Simulation summary

With SevenNet-0 (machine-learned potential), we obtain for LaMnCrIr2As12 in P-1 a formation energy from the elements of -0.5 eV/atom.
With PBE, we obtain for NaAgIBr in R3m a formation energy from the elements of -0.9 eV/atom.
Calculations on VSnSe4 in P-3m1 with r²SCAN (remark: doubtful: it includes the strain energy of another functional's geometry) yield a formation energy from the elements of -0.6 eV/atom.
Calculations on HgZn2O3 in R3 with SevenNet-0+D3(BJ) (machine-learned potential) yield a formation energy from the elements of -1.0 eV/atom.
With PBEsol, we obtain for Au3InSb in P2/m a formation energy from the elements of -0.1 eV/atom.
Measurements on ZnTe (F-43m) find a formation enthalpy of -28.1 kcal/mol, or -0.609 eV/atom (298 K). With RPBE, we obtain for wurtzite ZnTe in P63mc a formation energy from the elements of -0.5 eV/atom.
With PBE, we obtain for Zr6BSn2 in P-62m a formation energy from the elements of -0.5 eV/atom.
With PBE, we obtain for Ni4AlSi3 in Pmc21 a formation energy from the elements of -0.5 eV/atom.
Calculations on Ru3CN2 in Amm2 with PET-OMat-S (machine-learned potential) yield a formation energy from the elements of 0.7 eV/atom.
With LDA, we obtain for Hf2PtS2Se4 in P3m1 (remark: doubtful: it includes the strain energy of another functional's geometry) a formation energy from the elements of -1.1 eV/atom.
Calculations on Ca2AsH in P4/mmm with PBE yield a formation energy from the elements of -1.0 eV/atom.
With SCAN, we obtain for CoMnSb in I-4m2 (remark: not the ground state; doubtful: it includes the strain energy of another functional's geometry) a formation energy from the elements of -0.1 eV/atom.
Calculations on C15 HfNi2 in Fd-3m with MACE-MPA-0 (machine-learned potential) yield a formation energy from the elements of -0.5 eV/atom.
With PBE+U, we obtain for MgYV2O6 in P21 a formation energy from the elements of -3.0 eV/atom.
Calculations on clinopyroxene CoGeO3 (spin-polarized, FM) with MS2 (remark: doubtful: it includes the strain energy of another functional's geometry) yield a formation energy from the elements of -1.4 eV/atom.
With vdW-DF-cx, we obtain for ScBN2 in R-3m (remark: doubtful: it includes the strain energy of another functional's geometry) a formation energy from the elements of -0.7 eV/atom.
With LDA, we obtain for Mo2Ru2CN3 in P3m1 (remark: doubtful: it includes the strain energy of another functional's geometry) a formation energy from the elements of -0.2 eV/atom.
With PET-OMAD-S (machine-learned potential), we obtain for ordered Hg0.25Zn0.75S in P3m1 a formation energy from the elements of -0.6 eV/atom.
Experimentally, HfTiO4 (orthorhombic alpha-PbO2 type, disordered, Pbcn) has a formation enthalpy of -2034 kJ/mol, or -3.513 eV/atom (powder, 298 K, oxide-melt solution calorimetry with tabulated oxide enthalpies). With PBEsol, we obtain for ordered Hf0.5Ti0.5O2 in P4/mmm a formation energy from the elements of -3.2 eV/atom.
Calculations on Fe6CoPd in Amm2 with PBEsol yield a formation energy from the elements of 0.1 eV/atom.
With LAK, we obtain for CoCuMo2 in P4/mmm (remark: doubtful: it includes the strain energy of another functional's geometry) a formation energy from the elements of 0.4 eV/atom.
Calculations on stannite Cu2ZnGeS4 in I-42m with PBEsol yield a formation energy from the elements of -0.5 eV/atom.
Calculations on Hf2VN3 in I4/mmm with r²SCAN (remark: doubtful: it includes the strain energy of another functional's geometry) yield a formation energy from the elements of -1.8 eV/atom.
With rev-vdW-DF2, we obtain for Li4Tl2CSe in R-3m (remark: doubtful: it includes the strain energy of another functional's geometry) a formation energy from the elements of 0.0 eV/atom.
Calculations on CaHfO2 in R3m with PBEsol yield a formation energy from the elements of -2.6 eV/atom.
Measurements on ZrO2 (baddeleyite, P21/c) find a formation enthalpy of -1100.6 kJ/mol. With PBEsol, we obtain for anatase-type ZrO2 in I41/amd a formation energy from the elements of -3.5 eV/atom.
With SevenNet-l3i5 (machine-learned potential), we obtain for cubic ScPb2TaO6 a formation energy from the elements of -2.4 eV/atom.
Calculations on Ba2HgGa2O6 in R-3m with PBEsol yield a formation energy from the elements of -1.8 eV/atom.
With r²SCAN, we obtain for ordered RuGe0.5Si0.5 in Fm-3m a formation energy from the elements of -0.4 eV/atom.
Calculations on Sr3HfMn2O9 in P4mm with LDA (remark: doubtful: it includes the strain energy of another functional's geometry) yield a formation energy from the elements of -3.1 eV/atom.
In experiments on SiC (P63mc), the formation enthalpy is -65.2 kJ/mol (6H, 298 K). Calculations on 6H-SiC in P63mc (P63mc before relaxation) with PET-OMAD-S (machine-learned potential) yield a formation energy from the elements of -0.3 eV/atom.
Calculations on FeCoPtNi in Pmmm with LAK (remark: doubtful: it includes the strain energy of another functional's geometry) yield a formation energy from the elements of -0.2 eV/atom.